At the vdW-DF-C09 level, Hf3Te2 (hafnium telluride) in I4/mmm, tetragonal (+1.5% biaxial strain in the (001) plane) (remark: without LO-TO splitting) shows a highest phonon wavenumber at q = 0 (without LO–TO splitting) of 175 cm-1.
According to r2SCAN meta-GGA, Cd2SnO4 (cadmium tin oxide) in Pbam, orthorhombic (-1.2% biaxial strain in the (100) plane) (remark: without LO-TO splitting) has a highest phonon wavenumber at q = 0 (without LO–TO splitting) of 615 cm-1.
At the r2SCAN meta-GGA level, Ra2MgF6 (radium magnesium fluoride) in I4/mmm, tetragonal (on the lattice of Ba2MgF6) shows a mean nearest-neighbour distance of 2.253 angstrom and an avg. NN distance at the Ra site (12 neighbors) of 2.888 angstrom.
At the r2SCAN meta-GGA level, CsMgSbCl6 in P312, trigonal shows a lowest optical phonon frequency at Γ (imaginary shown as negative) of 28.89 cm-1, an average electronic part of the relative permittivity of 2.802, a polarization-averaged long-wavelength refractive index of 1.674 and an extraordinary minus ordinary refractive index of -0.138.
According to r2SCAN meta-GGA, Mg6CdZnS8 in P4/mmm has a volume per atom of 17.9 Å3/atom.
At the PET-MAD-S 1.6 (machine-learned potential) level, Ga3AlP4 (gallium aluminum phosphide) in Pmm2, orthorhombic shows a volume per atom of 20.3 Å3/atom.
At the r2SCAN+D4 level, Te3SeO8 in Ama2, orthorhombic (remark: doubtful) shows an electron band mass of 1.26 m_e.
According to DFT (PBEsol), GaAl3N4 (gallium aluminum nitride) in P-43m, cubic (+1.5% biaxial strain in the (111) plane) has a total energy per atom referenced to zero strain of 6.638 meV/atom and a mean biaxial stress (tension positive) of 6.766 GPa.
At the DFT (PBEsol) level, W2CrMo3 intermetallic in Amm2, orthorhombic shows an average DOS within approximately ±0.4 eV of the Fermi level of 0.650 states/eV per atom, a Hill shear modulus of 132.7 GPa, a polycrystalline Young's modulus (Hill) of 345.5 GPa, a maximum phonon frequency at Γ (simulation cell) of 276.4 cm-1, an alloy formation enthalpy from the I4/mmm parent compounds WCr2 and WMo2 of 32.43 meV/atom and a ν_VRH of 0.302.
When BaIr2As2 (I4/mmm) is measured, the Debye temperature is 202 K (polycrystal, calorimetric, T³ term of the heat capacity). According to DFT (PBEsol), BaIr2As2 in I4/mmm has an elastic constant C33 of 108.3 GPa, an elastic constant C44 of 28.59 GPa, a ν_VRH of 0.295, a longitudinal sound velocity vl (polycrystalline) of 3.826 km s⁻¹, a transverse wave speed cT in a polycrystalline solid of 2.062 km s⁻¹ and a ΘD (elastic) of 249.1 K.
According to GW (G₀W₀@PBE), Na2Ga2O2SSe in Pm (+2% biaxial strain in the (001) plane) has a computed Eg (direct) of 4.038 eV.
According to r2SCAN meta-GGA, Sc2HfTe4 (scandium hafnium telluride) in Cmmm, orthorhombic has an average DOS within approximately ±0.2 eV of the Fermi level of 0.595 states/eV per atom.
At the MACE-MPA-0 (machine-learned potential) level, LaYBi2 intermetallic in R-3m, rhombohedral (+1% biaxial strain in the (10-10) plane) (remark: without LO-TO splitting) shows a highest phonon wavenumber at q = 0 (without LO–TO splitting) of 152 cm-1.
According to MS1, PbSnS2 (lead tin sulfide) in R-3m, rhombohedral (+0.5% biaxial strain in the (0001) plane) has a volume per atom of 25.9 Å3/atom.
In experiments on OsSe2 (Pa-3), the volume is 17.52 Å³/atom (diffraction). At the PET-OMAD-S (machine-learned potential) level, pyrite-type OsSe2 shows a volume per atom of 17.4 Å3/atom.
At the HSE12s level, Ni2CuGa in P4/mmm shows an average DOS within approximately ±0.2 eV of the Fermi level of 0.192 states/eV per atom.